Computed values

formula, space group, case, method, remark, result, observed
monoclinic O3 Si1 Zn1, C2/m, +2% uniaxial strain along [010], r2SCAN meta-GGA, -, strain energy Es 3.594 meV atom⁻¹; axial stress under uniaxial loading (tensile positive) 5.983 GPa, -
rhombohedral platinum nickel silicide (PtNi3Si4), R3, -, r2SCAN+rVV10, doubtful: it includes the strain energy of another functional's geometry, formation energy per atom -0.34 eV/atom, -
CuGaO2, P3m1, at 4 GPa, DFT (PBE), -, magnetic moment per atom 0.03 μB per atom, -
delafossite InAgO2, R-3m, -, MS2, doubtful, mh* (harmonic average over directions) 0.893 mₑ, -
tetragonal magnesium mercury zinc oxide (Mg2HgZnO4), P4mm, -, WC, doubtful, DOS within ~0.2 eV of EF 0.045 states/eV per atom, -
tetragonal Ti-Pd-Zn compound TiPd2Zn, P4/mmm, +3% biaxial strain in the (001) plane, PET-OMAD-S (machine-learned potential), -, strain energy Es 16.62 meV atom⁻¹; direction-averaged in-plane stress σip (positive for tension) 6.358 GPa, -
orthorhombic Hf2 O8 Si1 Ti1, Cmm2, -, DFT-LDA, -, calculated smallest direct gap 2.017 eV, -
Ta2VC3, P-6, on the lattice of Ta2VN3, DFT (PBE), -, DOS within ~0.2 eV of EF 0.605 states/eV per atom, -
orthorhombic ordered Nb0.5Ta0.5O2, Pmn2_1, -, r2SCAN meta-GGA, -, DOS within ~0.4 eV of EF 0.415 states/eV per atom, -
CaCoF4, Cmmm, -, DFT (PBEsol), -, V/N 13.5 A^3/atom, -
HfZrO4, P-4m2, +3% biaxial strain in the (001) plane, HSE06@PBE, -, calculated smallest direct gap 5.781 eV, -
trigonal S1 Se1 Sn1, P3m1, on the lattice of GeSSe, HSE06 hybrid DFT, -, calculated E_gap 0.77 eV, "S1 Se1 Sn1 (alloy, P-3m1): band gap = 1.59 eV (nanostructure, diffuse reflectance)"
rhombohedral copper bismuth telluride (CuBiTe2), R-3m, -, TPSS, -, DOS within ~0.2 eV of EF 0.307 states/eV per atom; Fermi velocity averaged over the Fermi surface 5.957 10⁵ m/s, -
molybdenum sulfide (MoS2), -, 2D slab, SevenNet-l3i5 (machine-learned potential), -, average in-plane Young's modulus Y2D 91.47 N/m, -
rhombohedral ordered GaP0.6As0.4, R3m, +0.5% uniaxial strain along [0001], PBE+D3(BJ), -, calculated smallest direct gap 1.199 eV, "GaP0.6As0.4 (alloy, F-43m): smallest direct gap = 2.16 eV (polycrystal, 1e+17 carriers per cm³, 300 K, electroreflectance)"
tetragonal As2 In5 P2 Sb1, I-4m2, -, DFT (PBEsol), -, unit cell dimension a 4.311 Å; cell length c 30.40 Å; ρ 5.334 g/cm^3; mean nearest-neighbour distance 2.615 Å, -
monoclinic F3 La2 N3 Y2, Pm, -0.8% uniaxial strain along [001], DFT (PBE), -, maximum first-shell F–neighbour separation r_max 3.157 Å; mean lateral strain ε_lat 0.330 %, -
Sr2HfSnO6, P4/mmm, -, DFT (PBEsol), -, V/N 13.6 A^3/atom, -
monoclinic Li2 O3 Te1, C2/c, -, PBE+D3(BJ), -, V/N 12.9 A^3/atom, Li2 O3 Te1 (C2/m): volume = 27.53 Å³/atom (diffraction)
hexagonal Al1 As1 B1 N1, P-6m2, -, MACE-MPA-0+D3(BJ) (machine-learned potential), doubtful: it relaxed to a cell whose proportions differ from the given one's by over 8%, G_VRH 41.88 GPa; isotropic Young's modulus in the Voigt–Reuss–Hill (VRH) scheme 114.0 GPa; C11 364.1 GPa; C12 189.0 GPa; C13 72.86 GPa; C33 111.7 GPa, -
monoclinic Ge1 In2 O7 Si1, Cm, -, SevenNet-0 (machine-learned potential), -, lowest Γ-point phonon frequency excluding acoustic modes (imaginary reported as negative) 93.99 cm-1, -
tetragonal indium lithium oxide (InLiO), P4/mmm, -, DFT (PBEsol), -, formation energy per atom -1.18 eV/atom, -
monoclinic calcium vanadium niobium oxide (Ca2VNbO6), P2_1/m, -, PBE+U, -, unit cell dimension a 5.479 Å; lattice parameter b 7.826 Å; cell length c 5.667 Å; angle β between the conventional lattice vectors a and c 90.30 deg, -
monoclinic Co2 Ge1 Pt2 Si3, Pm, -, DFT (PBEsol), -, average distance from the Co site to its 10 nearest neighbors 2.575 Å, -